With DFT (PBEsol), we obtain for tetragonal Y2Sc5GaN8 [P4/mmm] an elastic tensor component C44 of 139.9 GPa, a Poisson's ratio ν_H in the Hill approximation of 0.217, an aggregate compressional wave velocity V_P of 8.594 km/s, a transverse wave speed c_T in a polycrystalline solid of 5.164 km/s and a θ_D from the mean sound velocity of 746.1 K.
With PET-OMAD-S (machine-learned potential), we obtain for trigonal HfNb3Si2C6 [P3m1] a lowest zone-center optical phonon frequency (negative if imaginary) of 36.50 cm^-1.
Calculations on monoclinic TaW2Mo2 [C2/m] with r2SCAN meta-GGA yield a D(E) averaged from about 0.2 eV below to about 0.2 eV above E_F of 0.410 states/eV per atom.
Calculations on trigonal Ni3Pd [P-3m1] with DFT (PBEsol) yield a D(E) averaged from about 0.4 eV below to about 0.4 eV above E_F of 1.646 states/eV per atom, a spin polarisation near the Fermi level of -63.73 % and a highest spin moment of any atom of 0.805 Bohr magnetons.
Calculations on rhombohedral ordered GaP0.75Sb0.25 [R3m] with PET-OMAD-S (machine-learned potential) yield an E_f of -0.28 eV/atom.
With vdW-DF-C09, we obtain for L21 LaAg2In ((110)-plane biaxial strain: -1.5%) a volume per atom of 22.2 Å³ per atom. When unstrained LaAg2In (Fm-3m) is measured, the volume is 22.90 Å³/atom (diffraction).
With WC, we obtain for cubic ordered Sc0.75In0.25N [Pm-3m] ((001)-plane biaxial strain: -1.6%) (remark: doubtful: the gap is so narrow that the bands may be inverted) a hole conductivity effective mass (directional harmonic mean) of 0.517 mₑ.
Calculations on InAuSb2 [P3m1] (on the lattice of InGaSb2) with DFT (PBEsol) yield a lowest zone-center optical phonon frequency (negative if imaginary) of 19.02 cm^-1.